Computed values

Crystal & Space group & System & Functional & Result & experimental value \\
\hline
cubic zirconia & Fm-3m & - & HSE06@PBE & calculated smallest direct gap 5.720 eV & ZrO2 (monoclinic, P21/c): smallest direct gap = 5.3 eV (electron energy loss spectroscopy) \\
tetragonal ordered CdS0.5Se0.5 & P-4m2 & +3% (001) biaxial strain & PBEsol & strain-induced change in total energy 6.025 meV per atom; average in-plane stress (tensile positive) 1.248 GPa & - \\
tetragonal Hf2Ni2Al intermetallic & P4/mbm & - & PBEsol & calculated bandgap 0.00 eV & - \\
Mo6CoIr & Pm-3 & -0.75% biaxial strain in the (111) plane & PET-OMat-S (machine-learned potential) & volume per atom 14.9 Å³ per atom & - \\